As1 Ge3 Pd4 Sr2 in P$\bar{4}$m2 / r2SCAN / average volume per atom 19.9 Å3/atom
C$_{12}$H$_{8}$MnN$_{10}$ in P$\bar{1}$ / r²SCAN+rVV10 / average volume per atom 11.3 Å3/atom [measured: volume = 12.55 Å³/atom (293 K, diffraction)]
Al1 S6 Ti3 in P$\bar{1}$ / r2SCAN / average volume per atom 17.9 Å3/atom
Ag4 Ca1 Mg8 in I4/mmm / r2SCAN / average volume per atom 21.0 Å3/atom
PbCrO$_{4}$ (lead chromate) in Pnma / r2SCAN / average volume per atom 14.7 Å3/atom [measured: volume = 14.40 Å³/atom (diffraction)]
Ga1 Se1 Y2 in Cmcm / r2SCAN / average volume per atom 23.9 Å3/atom
Cs3 La1 Se9 U2 in P$\bar{3}$m1 / r²SCAN+rVV10 / average volume per atom 33.7 Å3/atom
Ga3 Ge1 Rh2 Sc3 in P$\bar{6}$2m / r2SCAN / average volume per atom 17.2 Å3/atom
Ba1 Li2 Sn1 Te4 in I$\bar{4}$2m / r²SCAN+rVV10 / average volume per atom 33.2 Å3/atom
In1 N1 Sc2 in R$\bar{3}$m / r2SCAN / average volume per atom 17.1 Å3/atom
Rb$_{2}$Mn(SeO$_{4}$)$_{2}$·6H$_{2}$O in P2$_{1}$/c / r²SCAN+U / average volume per atom 11.9 Å3/atom
ZrTiGa6 in P4/mmm / r2SCAN / average volume per atom 16.3 Å3/atom
Br3 Rb1 V1 in P$\bar{3}$c1 / r²SCAN+U+rVV10 / average volume per atom 29.6 Å3/atom [measured: Br3 Rb1 V1 (P63/mmc): volume = 29.85 Å³/atom (diffraction)]
Hg3 Sn3 Th2 in Pmmm / r2SCAN / average volume per atom 26.0 Å3/atom
Cr1 Fe1 Ga1 Mn1 in I$\bar{4}$m2 / r2SCAN / average volume per atom 13.3 Å3/atom
Cu2 Sc1 Zn5 in Immm / r2SCAN / average volume per atom 14.6 Å3/atom